Simulation summary

Q: What does r²SCAN+rVV10 give for ZnC2N4H2 (Pnnm)?
A: The formation energy from the elements is -0.1 eV/atom.

Task: estimate the r²SCAN+rVV10 result for RaGa2Te4 (I422).
Answer: formation energy from the elements -0.9 eV/atom

Task: estimate the r²SCAN result for orthorhombic Au₂O₃ (gold(III) oxide) (#43).
Answer: formation energy from the elements -0.1 eV/atom
Experimentally, it has a formation enthalpy of -0.02695 eV/atom (powder, differential scanning calorimetry of thermal decomposition).

Q: What does r²SCAN give for ScNb3S8 (P-3m1)?
A: The formation energy from the elements is -1.3 eV/atom.